GGA-PBEsol gives Pd3In2 (I4/mmm) (with the lattice vectors of Pd3Al2) (remark: without LO-TO splitting) a highest optical phonon frequency at Γ of 242 cm⁻¹.

HSE gives Cd5SSeTe3 (R3m) (remark: without LO-TO splitting) a highest optical phonon frequency at Γ of 271 cm⁻¹.

r²SCAN predicts that In3Ga3P4As2 (P3m1) (remark: without LO-TO splitting) has a highest optical phonon frequency at Γ of 373 cm⁻¹.

GGA-PBEsol predicts that Nb3CoAl3Si2 (P-62m) (remark: without LO-TO splitting) has a highest optical phonon frequency at Γ of 427 cm⁻¹.

GGA-PBEsol gives GeSb3 (R-3m) (remark: without LO-TO splitting) a highest optical phonon frequency at Γ of 149 cm⁻¹.

r²SCAN gives Fr2NaScBr2Cl4 (I4/mmm) (remark: without LO-TO splitting) a highest optical phonon frequency at Γ of 288 cm⁻¹.

HISS predicts that CoAgTe4 (P2/m) (at a pressure of 1.5 GPa) (remark: without LO-TO splitting) has a highest optical phonon frequency at Γ of 268 cm⁻¹.

GGA-PBEsol gives chalcopyrite ZnSiAs2 (I-42d) (at a pressure of 1.5 GPa) (remark: without LO-TO splitting) a highest optical phonon frequency at Γ of 399 cm⁻¹.

r²SCAN gives VPtGe (P2_1/m) ((100) biaxial strain, ε = +1.5%) (remark: without LO-TO splitting) a highest optical phonon frequency at Γ of 300 cm⁻¹.

PET-OMAD-S (machine-learned potential) gives zincblende ZnO (remark: without LO-TO splitting) a highest optical phonon frequency at Γ of 380 cm⁻¹. Experiment gives ZnO (P63mc) a highest zone-centre phonon of 552 cm⁻¹ (the silent B1 mode, at 10 K, by inelastic neutron scattering, on a single crystal).

PBEsol+D3 predicts that Rb2SrO2 (P-3m1) (remark: doubtful: it relaxed to a cell whose proportions differ from the given one's by over 8%; without LO-TO splitting) has a highest optical phonon frequency at Γ of 392 cm⁻¹.

GGA-PBEsol gives Sb2TlO4F (C2/m) (remark: without LO-TO splitting) a highest optical phonon frequency at Γ of 483 cm⁻¹.

GGA-PBEsol gives Ta3AlC (Cmcm) (remark: without LO-TO splitting) a highest optical phonon frequency at Γ of 700 cm⁻¹.

r2SCAN+D3(BJ) gives WTiS2Se2 (P3m1) (remark: without LO-TO splitting) a highest optical phonon frequency at Γ of 407 cm⁻¹.

r2SCAN+D3(BJ) predicts that AsOF (Pna2_1) (remark: without LO-TO splitting) has a highest optical phonon frequency at Γ of 804 cm⁻¹.

PET-OMat-S (machine-learned potential) predicts that MgTi2Pd3 (P4/mmm) (remark: without LO-TO splitting) has a highest optical phonon frequency at Γ of 255 cm⁻¹.